Computed values

We ran r2SCAN+D3(BJ)-ATM on SiO$_2$ (space group P3$_1$21) and found that its orientationally averaged electronic relative permittivity ε$_r$,∞ is 2.418, its polarization-averaged long-wavelength refractive index is 1.555 and its birefringence (n$_e$ − n$_o$) is 0.009. In experiments on SiO2 (P3121), the electronic permittivity is 2.4 (α-quartz), the refractive index is 1.544 (quartz, optical frequencies) and the size of the birefringence is 0.009 (quartz, amethyst quartz).

We ran DFT-r2SCAN on PbTiO3 (space group I4/mcm) and found that its orientationally averaged electronic relative permittivity ε$_r$,∞ is 7.593 and its polarization-averaged long-wavelength refractive index is 2.756. As measured, PbTiO3 (P4mm) has an electronic permittivity of 6.25. As measured, PbTiO3 (tetragonal, P4mm) has a refractive index of 2.75 (at 589 nm).

We ran DFT-PBE on Al$_4$As$_3$Sb (space group Pmm2) (-2.4% biaxial strain in the (100) plane) (remark: doubtful) and found that its orientationally averaged electronic relative permittivity ε$_r$,∞ is 10.29.

When MgCd2Te3 (space group P3m1) (-1% biaxial strain in the (0001) plane) is calculated with DFT-PBEsol (remark: doubtful), the orientationally averaged electronic relative permittivity ε$_r$,∞ is 7.709.

When GaN (+1.5% biaxial strain in the (0001) plane, other dimensions held) is calculated with PBE+D3(BJ), the orientationally averaged electronic relative permittivity ε$_r$,∞ is 6.193 and the polarization-averaged long-wavelength refractive index is 2.489. Measurements on unstrained GaN (hexagonal, P63mc) find an electronic permittivity of 5.35 (298 K). Measurements on unstrained GaN (wurtzite, P63mc) find a refractive index of 2.33 (visible range).

When In$_2$AlP$_3$ (space group P3m1) (+1% biaxial strain in the (11-20) plane) is calculated with DFT-PBE (remark: doubtful), the orientationally averaged electronic relative permittivity ε$_r$,∞ is 10.25 and the polarization-averaged long-wavelength refractive index is 3.202.

We ran DFT-PBE on CsAg$_3$O$_2$ (space group P-3m1) and found that its orientationally averaged electronic relative permittivity ε$_r$,∞ is 4.075 and its polarization-averaged long-wavelength refractive index is 2.019.

We ran DFT (LDA) on anatase-type ZrO$_2$ (+1% uniaxial strain along [001], other dimensions held) and found that its orientationally averaged electronic relative permittivity ε$_r$,∞ is 4.474, its polarization-averaged long-wavelength refractive index is 2.115 and its birefringence (n$_e$ − n$_o$) is -0.045. Experimentally, unstrained ZrO2 (baddeleyite, P21/c) has a size of the birefringence of 0.07 (greatest minus least index). Experimentally, unstrained ZrO2 (phase not stated) has an electronic permittivity of 4.8 (from refractive index squared) and a refractive index of 2.1 (at 633 nm).

When NaMgAs (space group P4/nmm) is calculated with DFT-PBEsol (remark: doubtful), the orientationally averaged electronic relative permittivity ε$_r$,∞ is 8.262.

When AlN (space group F-43m) is calculated with PBE+D3, the orientationally averaged electronic relative permittivity ε$_r$,∞ is 4.606, the polarization-averaged long-wavelength refractive index is 2.146 and the birefringence (n$_e$ − n$_o$) is 0.000. In experiments on AlN (F-43m), the electronic permittivity is 4.2 (zinc blende). In experiments on AlN (phase not stated), the refractive index is 2.2 (visible light).

When GaAlN$_2$ (space group P3m1) (-3% biaxial strain in the (0001) plane) is calculated with DFT-r2SCAN, the orientationally averaged electronic relative permittivity ε$_r$,∞ is 4.692, the polarization-averaged long-wavelength refractive index is 2.166 and the birefringence (n$_e$ − n$_o$) is 0.069. As measured, Al0.5Ga0.5N (alloy, P63mc) has an electronic permittivity of 4.4 (film, in the basal plane, infrared ellipsometry).

When perovskite KTaO$_3$ is calculated with DFT-PBEsol, the orientationally averaged electronic relative permittivity ε$_r$,∞ is 5.532, the polarization-averaged long-wavelength refractive index is 2.352 and the birefringence (n$_e$ − n$_o$) is 0.000. In the lab, it shows an electronic permittivity of 4.592 and a refractive index of 2.24 (cubic, single crystal, at 623 nm).

When InGa3Al2N6 (space group P-4m2) (+3% biaxial strain in the (001) plane, other dimensions held) is calculated with DFT-r2SCAN, the orientationally averaged electronic relative permittivity ε$_r$,∞ is 5.846.

We ran DFT-PBEsol on zinc-blende ZnS and found that its orientationally averaged electronic relative permittivity ε$_r$,∞ is 6.067, its polarization-averaged long-wavelength refractive index is 2.463 and its birefringence (n$_e$ − n$_o$) is 0.000. When ZnS (F-43m) is measured, the electronic permittivity is 5.1 (zinc blende) and the refractive index is 2.3 (zincblende). When ZnS (wurtzite, P63mc) is measured, the size of the birefringence is 0.004 (single crystal, at 1400 nm).

When CsNaSe (space group F-43m) is calculated with DFT-r2SCAN, the orientationally averaged electronic relative permittivity ε$_r$,∞ is 3.507.

We ran r2SCAN+D3(BJ) on HfZrO$_4$ (space group Pc) (+1% biaxial strain in the (010) plane) and found that its orientationally averaged electronic relative permittivity ε$_r$,∞ is 4.681 and its polarization-averaged long-wavelength refractive index is 2.164.

When Sb$_2$Se$_3$ (space group Pnma) is calculated with PBE+D3(BJ) (remark: doubtful), the orientationally averaged electronic relative permittivity ε$_r$,∞ is 22.33 and the polarization-averaged long-wavelength refractive index is 4.726. In the lab, it shows an electronic permittivity of 13.7 (Sb2S3 type, single crystal, in the basal plane, 300 K, infrared reflectivity) and a refractive index of 5.132 (at 633 nm, crystalline state, ellipsometry).

When ScAlN$_2$ (space group P4/mmm) (-1.5% biaxial strain in the (100) plane) is calculated with DFT-PBE (remark: doubtful), the orientationally averaged electronic relative permittivity ε$_r$,∞ is 9.247 and the polarization-averaged long-wavelength refractive index is 3.041.

We ran DFT-PBE on ZnTe (+0.8% uniaxial strain along [001]) (remark: doubtful) and found that its orientationally averaged electronic relative permittivity ε$_r$,∞ is 9.145. In the lab, unstrained ZnTe (sphalerite, F-43m) shows an electronic permittivity of 7.28.

We ran DFT (LDA) on ScAl$_3$N$_4$ (space group P3m1) (at 4 GPa) and found that its orientationally averaged electronic relative permittivity ε$_r$,∞ is 5.287, its polarization-averaged long-wavelength refractive index is 2.299 and its birefringence (n$_e$ − n$_o$) is -0.009.

We ran DFT-PBE on wurtzite BeO (space group P63mc) (+1.5% uniaxial strain along [0001]) and found that its orientationally averaged electronic relative permittivity ε$_r$,∞ is 3.100. When unstrained BeO (P63mc) is measured, the electronic permittivity is 3 (optical dielectric constant).

We ran DFT-r2SCAN on SnF2 (space group P41212) (+1% biaxial strain in the (110) plane) and found that its orientationally averaged electronic relative permittivity ε$_r$,∞ is 3.030 and its polarization-averaged long-wavelength refractive index is 1.741.

We ran DFT-PBEsol on Al$_4$PAs$_2$Sb (space group Pmm2) (+3% biaxial strain in the (001) plane, other dimensions held) (remark: doubtful) and found that its orientationally averaged electronic relative permittivity ε$_r$,∞ is 10.59 and its polarization-averaged long-wavelength refractive index is 3.253.

When hexagonal LaCl$_3$ is calculated with DFT (LDA), the orientationally averaged electronic relative permittivity ε$_r$,∞ is 3.952, the polarization-averaged long-wavelength refractive index is 1.988 and the birefringence (n$_e$ − n$_o$) is 0.091. When it is measured, the electronic permittivity is 3.71 (hexagonal, single crystal, along c, IR reststrahlen reflection fit) and the refractive index is 1.9 (hexagonal).